Simulation summary

According to r2SCAN, hexagonal Mo4MgGeC2 (P-6m2) has a mass per unit volume of 7.570 g/cm^3, a mean NN distance of 2.291 Å, a unit cell dimension a of 3.100 Å, a c of 13.30 Å and an avg. NN distance at the Mg site (12 neighbors) of 3.056 Å. According to HSE06, orthorhombic ZnNi2V2O8 (Cmce) has a mass per unit volume of 4.855 g/cm^3, a mean NN distance of 1.779 Å, a unit cell dimension a of 6.027 Å, a b-axis lattice constant of 11.39 Å, a c of 8.225 Å and an average distance between Zn and its 6 nearest neighbours of 2.104 Å. At the r2SCAN level, hexagonal CsBeSb (P-6m2) shows a mass per unit volume of 4.518 g/cm^3, a mean NN distance of 2.954 Å, a unit cell dimension a of 4.257 Å, a c of 6.175 Å and an avg. NN distance at the Cs site (12 neighbors) of 3.946 Å. At the r2SCAN level, Ca6SSe5 (C2/m) shows a mass per unit volume of 3.605 g/cm^3, a mean NN distance of 2.919 Å, a unit cell dimension a of 7.222 Å, a b-axis lattice constant of 12.51 Å, a c of 7.220 Å and an angle between the a and c axes of the conventional cell of 109.5 °. At the HSE06 level, monoclinic Li2PbGeTe3Se (Cm) shows a mass per unit volume of 5.281 g/cm^3, a mean NN distance of 2.581 Å, a unit cell dimension a of 8.772 Å, a b-axis lattice constant of 10.38 Å, a c of 6.571 Å and an angle between the a and c axes of the conventional cell of 127.4 °. According to r2SCAN, CaMgAgY (F-43m) (+1.2% uniaxial strain along [110]) has a mass per unit volume of 4.102 g/cm^3, a mean NN distance of 3.234 Å, a minimum distance from Ag to its nearest neighbors of 3.231 Å, a longest Ag–neighbour distance in the first coordination sphere of 3.270 Å and a mean transverse strain ε_trans of -0.334 %. At the HSE06 level, orthorhombic Mg2Hg2STe3 (Pmm2) shows a mass per unit volume of 5.662 g/cm^3, a mean NN distance of 2.655 Å, a unit cell dimension a of 4.507 Å, a b-axis lattice constant of 9.049 Å, a c of 6.217 Å and an avg. NN distance at the Hg site (4 neighbors) of 2.779 Å. According to HSE06, Ag4HfTe3S (Cm) has a mass per unit volume of 6.495 g/cm^3, a mean NN distance of 2.622 Å, a unit cell dimension a of 9.008 Å, a b-axis lattice constant of 9.191 Å, a c of 7.676 Å and an angle between the a and c axes of the conventional cell of 124.5 °. According to PBEsol, orthorhombic WAg2 (Immm) has a mass per unit volume of 13.72 g/cm^3, a mean NN distance of 2.670 Å, a unit cell dimension a of 2.670 Å, a b-axis lattice constant of 4.216 Å, a c of 8.590 Å and an avg. NN distance at the Ag site (12 neighbors) of 2.841 Å. At the r2SCAN level, WTa2V3C3 (P3m1) shows a mass per unit volume of 11.20 g/cm^3, a mean NN distance of 2.076 Å, a unit cell dimension a of 2.997 Å, a c of 14.00 Å and an avg. NN distance at the W site (3 neighbors) of 2.122 Å. According to r2SCAN, tetragonal Ti2HfVGe2 (P-4m2) has a mass per unit volume of 7.837 g/cm^3, a mean NN distance of 2.624 Å, a unit cell dimension a of 3.718 Å, a c of 7.209 Å and an avg. NN distance at the Hf site (8 neighbors) of 2.679 Å. At the r2SCAN level, monoclinic Hg5ZnS5Te (Cm) shows a mass per unit volume of 6.983 g/cm^3, a mean NN distance of 2.426 Å, a unit cell dimension a of 20.94 Å, a b-axis lattice constant of 4.039 Å, a c of 7.723 Å and an angle between the a and c axes of the conventional cell of 99.04 °. At the r2SCAN level, cubic TaNbCo6 (Fm-3m) (+1% biaxial strain in the (110) plane) shows a mass per unit volume of 11.00 g/cm^3, a mean NN distance of 2.531 Å, a minimum distance from Nb to its nearest neighbors of 2.531 Å, a longest Nb–neighbour distance in the first coordination sphere of 2.572 Å and a strain perpendicular to the (110) plane of -0.594 %. According to r2SCAN, Sr4SbCl5 (Immm) has a mass per unit volume of 3.298 g/cm^3, a mean NN distance of 3.018 Å, a unit cell dimension a of 4.647 Å, a b-axis lattice constant of 8.288 Å, a c of 16.98 Å and a first-shell ⟨d⟩ at the Sr site of 3.092 Å. According to r2SCAN, wolframite-type zinc molybdate has a mass per unit volume of 5.722 g/cm^3, a mean NN distance of 1.850 Å, a unit cell dimension a of 4.677 Å, a b-axis lattice constant of 5.742 Å, a c of 4.870 Å and an angle between the a and c axes of the conventional cell of 90.14 °. Experiment gives it a = 4.698, b = 5.738, c = 4.896 Å (single crystal, 293 K, single-crystal X-ray diffraction, on the paper's own axes). Experiment gives ZnMoO4 (P-1) a density of 4.34 g/cm³. According to r2SCAN+D3(BJ), trigonal HfSn2S3Se3 (P3m1) has a mass per unit volume of 5.677 g/cm^3, a mean NN distance of 2.611 Å, a unit cell dimension a of 3.724 Å, a c of 18.24 Å and an avg. NN distance at the Hf site (6 neighbors) of 2.612 Å. At the r2SCAN level, monoclinic Al4N2PSb (Cm) shows a mass per unit volume of 3.853 g/cm^3, a mean NN distance of 2.074 Å, a unit cell dimension a of 13.09 Å, a b-axis lattice constant of 3.315 Å, a c of 5.818 Å and an angle between the a and c axes of the conventional cell of 99.61 °. At the r2SCAN level, rhombohedral YZrSb2 (R-3m) shows a mass per unit volume of 6.479 g/cm^3, a mean NN distance of 2.978 Å, a unit cell dimension a of 4.231 Å, a c of 21.01 Å and an avg. NN distance at the Sb site (6 neighbors) of 3.006 Å. According to r2SCAN, monoclinic MgZn5S4Te2 (Cm) has a mass per unit volume of 4.431 g/cm^3, a mean NN distance of 2.403 Å, a unit cell dimension a of 14.89 Å, a b-axis lattice constant of 4.029 Å, a c of 9.538 Å and an angle between the a and c axes of the conventional cell of 105.9 °. According to rVV10, SnSTe (P-6m2) has a mass per unit volume of 5.575 g/cm^3, a mean NN distance of 2.956 Å, a unit cell dimension a of 4.011 Å, a c of 11.90 Å and an avg. NN distance at the Sn site (6 neighbors) of 2.956 Å. According to r2SCAN, CaZnIn (C2/m) has a mass per unit volume of 5.145 g/cm^3, a mean NN distance of 2.839 Å, a unit cell dimension a of 10.98 Å, a b-axis lattice constant of 4.640 Å, a c of 7.451 Å and an angle between the a and c axes of the conventional cell of 131.5 °. At the r2SCAN level, tetragonal CdZnO2 (P-4m2) shows a mass per unit volume of 6.284 g/cm^3, a mean NN distance of 2.035 Å, a unit cell dimension a of 3.363 Å, a c of 4.902 Å and an avg. NN distance at the Cd site (4 neighbors) of 2.186 Å. At the r2SCAN level, tetragonal Ta3W2Ti (P4/mmm) shows a mass per unit volume of 15.53 g/cm^3, a mean NN distance of 2.781 Å, a unit cell dimension a of 3.240 Å, a c of 9.762 Å and an avg. NN distance at the Ti site (8 neighbors) of 2.865 Å. At the r2SCAN level, hexagonal Y3CdAl3Ge2 (P-62m) shows a mass per unit volume of 5.348 g/cm^3, a mean NN distance of 2.804 Å, a unit cell dimension a of 7.131 Å, a c of 4.268 Å and an avg. NN distance at the Cd site (9 neighbors) of 2.828 Å. At the r2SCAN level, cubic Sr2AuAs (Fm-3m) shows a mass per unit volume of 6.725 g/cm^3, a mean NN distance of 3.297 Å, a unit cell dimension a of 7.615 Å and an avg. NN distance at the As site (8 neighbors) of 3.297 Å. According to r2SCAN, orthorhombic NbVIr2O8 (Immm) has a mass per unit volume of 8.414 g/cm^3, a mean NN distance of 1.973 Å, a unit cell dimension a of 6.181 Å, a b-axis lattice constant of 6.449 Å, a c of 6.498 Å and an avg. NN distance at the Nb site (6 neighbors) of 1.989 Å. According to r2SCAN, orthorhombic SiSSe (I212121) has a mass per unit volume of 3.159 g/cm^3, a mean NN distance of 2.190 Å, a unit cell dimension a of 5.617 Å, a b-axis lattice constant of 5.823 Å, a c of 8.944 Å and an avg. NN distance at the Si site (4 neighbors) of 2.212 Å. Experiment gives SiSSe (phase not stated) a density of 2.67 g/cm³ (orthorhombic, shock-synthesised, X-ray density). At the r2SCAN level, monoclinic Fr4AgAu3S4 (C2/m) shows a mass per unit volume of 6.650 g/cm^3, a mean NN distance of 2.762 Å, a unit cell dimension a of 16.04 Å, a b-axis lattice constant of 7.224 Å, an angle between the a and c axes of the conventional cell of 123.2 ° and an average distance between Ag and its 2 nearest neighbours of 2.362 Å. At the r2SCAN level, Ta6AgPd3 (Amm2) shows a mass per unit volume of 14.87 g/cm^3, a mean NN distance of 2.752 Å, a unit cell dimension a of 4.662 Å, a b-axis lattice constant of 4.662 Å and an avg. NN distance at the Pd site (14 neighbors) of 2.970 Å. At the r2SCAN level, φ-AgIn2 (I4/mcm) shows a mass per unit volume of 8.323 g/cm^3. At the PBEsol level, LaEu3Fe4C4 (I4mm) shows a mass per unit volume of 7.516 g/cm^3, a mean NN distance of 2.232 Å, a unit cell dimension a of 4.814 Å, a c of 16.52 Å and an avg. NN distance at the Eu site (13 neighbors) of 3.092 Å. At the r2SCAN level, orthorhombic Sc2TaPt3 (Immm) shows a mass per unit volume of 13.03 g/cm^3, a mean NN distance of 2.705 Å, a unit cell dimension a of 3.402 Å, a b-axis lattice constant of 4.311 Å, a c of 14.88 Å and an avg. NN distance at the Ta site (8 neighbors) of 2.697 Å.